Computed values

Q: What does DFT (r2SCAN) give for VW5Cr4 (No. 123)?
A: The modulus of rigidity (G) is 131 GPa, the Young's modulus (Y) is 341 GPa, the ν is 0.31, the ρ is 14.2 g/cc, the inverse volume compressibility is 292 GPa and the universal anisotropy index A^U is 0.20.

Q: What does DFT (r2SCAN) give for C15 CaAl2?
A: The modulus of rigidity (G) is 45.4 GPa, the Young's modulus (Y) is 109 GPa, the ν is 0.20, the ρ is 2.46 g/cc, the inverse volume compressibility is 60.8 GPa and the universal anisotropy index A^U is 0.01.
Experimentally, CaAl2 (Fd-3m) has a Young's modulus of 85.5 GPa (nanoindentation), a density of 2.405 g/cm³ (X-ray density) and a bulk modulus of 47 GPa.

Task: estimate the DFT (r2SCAN) result for BiPt3O8 (No. 186).
Answer: modulus of rigidity (G) 40.4 GPa, Young's modulus (Y) 107 GPa, ν 0.32, ρ 9.43 g/cc, inverse volume compressibility 79.7 GPa and universal anisotropy index A^U 1.4

Task: estimate the DFT (r2SCAN) result for V2Pt3Zn (No. 123).
Answer: modulus of rigidity (G) 110 GPa, Young's modulus (Y) 280 GPa, ν 0.27, ρ 14.5 g/cc, inverse volume compressibility 205 GPa and universal anisotropy index A^U 0.56

Q: What does DFT (r2SCAN) give for NbW4 (No. 12)?
A: The modulus of rigidity (G) is 134 GPa, the Young's modulus (Y) is 348 GPa, the ν is 0.30, the ρ is 16.9 g/cc, the inverse volume compressibility is 289 GPa and the universal anisotropy index A^U is 0.09.

Q: What does DFT (r2SCAN) give for SrYPt2 (No. 31)?
A: The modulus of rigidity (G) is 31.5 GPa, the Young's modulus (Y) is 83.5 GPa, the ν is 0.32, the ρ is 9.71 g/cc, the inverse volume compressibility is 78.5 GPa and the universal anisotropy index A^U is 0.39.

Task: estimate the DFT (r2SCAN) result for Y3Pd4Zn4 (No. 71).
Answer: modulus of rigidity (G) 20.9 GPa, Young's modulus (Y) 58.7 GPa, ν 0.40, ρ 7.67 g/cc, inverse volume compressibility 102 GPa and universal anisotropy index A^U 3.8

Task: estimate the r2SCAN+rVV10 result for Ba8IrAu2 (C2/m).
Answer: modulus of rigidity (G) 5.5 GPa, Young's modulus (Y) 14.4 GPa, ν 0.31, ρ 5.13 g/cc, inverse volume compressibility 12.1 GPa and universal anisotropy index A^U 0.82

Task: estimate the DFT (r2SCAN) result for Fe4Co3 (No. 166).
Answer: modulus of rigidity (G) 107 GPa, Young's modulus (Y) 271 GPa, ν 0.27, ρ 8.33 g/cc, inverse volume compressibility 196 GPa and universal anisotropy index A^U 0.65

Task: estimate the DFT (r2SCAN) result for Zr6FePt2 (Amm2).
Answer: modulus of rigidity (G) 34.3 GPa, Young's modulus (Y) 94.8 GPa, ν 0.38, ρ 9.33 g/cc, inverse volume compressibility 134 GPa and universal anisotropy index A^U 0.06

Task: estimate the r2SCAN+U result for CaCrTi(PO4)3 (No. 161).
Answer: modulus of rigidity (G) 66.4 GPa, Young's modulus (Y) 172 GPa, ν 0.30, ρ 3.09 g/cc, inverse volume compressibility 140 GPa and universal anisotropy index A^U 0.05

Task: estimate the DFT (r2SCAN) result for Ce(AsO4)F (No. 62).
Answer: modulus of rigidity (G) 39.9 GPa, Young's modulus (Y) 106 GPa, ν 0.32, ρ 4.80 g/cc, inverse volume compressibility 98.4 GPa and universal anisotropy index A^U 1.5

Task: estimate the r2SCAN+U result for MgTiW(PO4)3 (No. 9).
Answer: modulus of rigidity (G) 42.9 GPa, Young's modulus (Y) 116 GPa, ν 0.35, ρ 3.98 g/cc, inverse volume compressibility 128 GPa and universal anisotropy index A^U 0.30

Task: estimate the DFT (r2SCAN) result for CaAl2Sb2O7 (R32).
Answer: modulus of rigidity (G) 29.4 GPa, Young's modulus (Y) 77.2 GPa, ν 0.31, ρ 4.10 g/cc, inverse volume compressibility 66.9 GPa and universal anisotropy index A^U 1.3

Task: estimate the DFT (r2SCAN) result for NbRu2Zn (No. 225).
Answer: modulus of rigidity (G) 87.9 GPa, Young's modulus (Y) 235 GPa, ν 0.33, ρ 10.3 g/cc, inverse volume compressibility 236 GPa and universal anisotropy index A^U 0.43

Task: estimate the DFT (r2SCAN) result for Y5Au4Zn (P4/mmm).
Answer: modulus of rigidity (G) 35.5 GPa, Young's modulus (Y) 93.9 GPa, ν 0.32, ρ 9.39 g/cc, inverse volume compressibility 87.3 GPa and universal anisotropy index A^U 0.05

Q: What does DFT (r2SCAN) give for CaAg2TeSe4 (Imma)?
A: The modulus of rigidity (G) is 18.1 GPa, the Young's modulus (Y) is 49.1 GPa, the ν is 0.36, the ρ is 6.07 g/cc, the inverse volume compressibility is 56.5 GPa and the universal anisotropy index A^U is 0.30.

Task: estimate the DFT (r2SCAN) result for Ca2Cu3Ga6 (P-62m).
Answer: modulus of rigidity (G) 36.5 GPa, Young's modulus (Y) 94.0 GPa, ν 0.29, ρ 5.75 g/cc, inverse volume compressibility 73.5 GPa and universal anisotropy index A^U 0.03

Q: What does DFT (r2SCAN) give for KOsF6 (potassium hexafluoroosmate(V)) (No. 148)?
A: The modulus of rigidity (G) is 11.7 GPa, the Young's modulus (Y) is 29.6 GPa, the ν is 0.26, the ρ is 4.87 g/cc, the inverse volume compressibility is 20.5 GPa and the universal anisotropy index A^U is 0.45.

Task: estimate the DFT (r2SCAN) result for BiGeF5 (No. 1).
Answer: modulus of rigidity (G) 11.3 GPa, Young's modulus (Y) 26.5 GPa, ν 0.17, ρ 5.54 g/cc, inverse volume compressibility 10.5 GPa and universal anisotropy index A^U 5.8

Q: What does r2SCAN+rVV10 give for Ba2InSe4 (P21/m)?
A: The modulus of rigidity (G) is 18.3 GPa, the Young's modulus (Y) is 47.0 GPa, the ν is 0.28, the ρ is 5.38 g/cc, the inverse volume compressibility is 35.3 GPa and the universal anisotropy index A^U is 0.63.

Task: estimate the r2SCAN+rVV10 result for C11H12N4O8Zn2 (P-1).
Answer: modulus of rigidity (G) 8.6 GPa, Young's modulus (Y) 23.0 GPa, ν 0.34, ρ 2.22 g/cc, inverse volume compressibility 17.0 GPa and universal anisotropy index A^U 5.4

Q: What does DFT (r2SCAN) give for BaCaPdSi3 (No. 69)?
A: The modulus of rigidity (G) is 35.5 GPa, the Young's modulus (Y) is 90.7 GPa, the ν is 0.28, the ρ is 4.32 g/cc, the inverse volume compressibility is 65.7 GPa and the universal anisotropy index A^U is 0.77.

Task: estimate the DFT (r2SCAN) result for Rh2PdSn4 (No. 166).
Answer: modulus of rigidity (G) 41.1 GPa, Young's modulus (Y) 111 GPa, ν 0.35, ρ 9.17 g/cc, inverse volume compressibility 122 GPa and universal anisotropy index A^U 1.1